First-principles data

| crystal | symmetry | case | experimental value | theory | remark | result |
|---|---|---|---|---|---|---|
| monoclinic SnAl₂ZnN₄ | Pm | - | - | r2SCAN meta-GGA | - | harmonic mean of the directional hole effective masses 0.598 m_e |
| monoclinic Al₂NiCo | P2₁ | at 6 GPa | - | r2SCAN meta-GGA | - | lattice constant a 4.516 Å; b-axis lattice constant 4.511 Å; unit cell dimension c 4.523 Å; ρ 6.184 g/cm³; mean nearest-neighbour (NN) spacing 2.352 Å; minimum first-shell distance around Al 2.336 Å |
| tetragonal IrLaGe₃ | I4mm | -1% biaxial strain parallel to (001) | unstrained IrLaGe3 (I4mm): a = 4.434 Å (single crystal, 300 K, single-crystal X-ray diffraction) | r2SCAN meta-GGA | - | lattice constant a 4.404 Å; unit cell dimension c 10.18 Å; ρ 9.240 g/cm³; mean nearest-neighbour (NN) spacing 2.585 Å; minimum first-shell distance around La 3.212 Å; maximum first-shell La–neighbour separation r_max 3.510 Å |
| Sn3SiO8 | Pmmm | -1% biaxial strain in the (010) plane | - | r2SCAN+rVV10 | - | computed band gap 1.68 eV |
| B2 MgLa | Pm-3m | - | - | GGA-PBEsol | - | bulk modulus 37 GPa |
| WSeTe | - | freestanding sheet | - | GGA-PBE | - | mean nearest-neighbour (NN) spacing 2.620 Å; out-of-plane distance between the outermost atoms 3.499 Å; lattice constant a 3.438 Å; average nearest-neighbor distance at the 6-coordinate W site 2.648 Å |
| cubic Ni₃VN | Pm3̄m | - | - | SevenNet-l3i5 (machine-learned potential) | - | lowest zone-centre optic mode frequency (negative when imaginary) -123.7 cm⁻¹ |
| monoclinic Mo₂S₃Se | Cm | - | Mo2S3Se (alloy, P63/mmc): optical gap 1.79 eV (1 layer, photoluminescence) | HSE06@PBE | - | computed band gap 1.17 eV |
| monoclinic ZnC₂S₄ | P2₁/c | -0.5% uniaxial deformation along [001] | - | rev-vdW-DF2 | - | computed band gap 0.00 eV |
| hexagonal SnC (tin carbide) | P6₃mc | - | - | r2SCAN meta-GGA | without LO-TO splitting | highest Γ-point phonon frequency 657 cm⁻¹ |
| monoclinic GaGe₁₁ | Cm | - | - | DFT-LDA | - | atomic volume 17.9 A^3/atom |
| orthorhombic Ti₂HfO₆ | C222 | - | - | GGA-PBE | - | electron effective mass 1.29 m_e |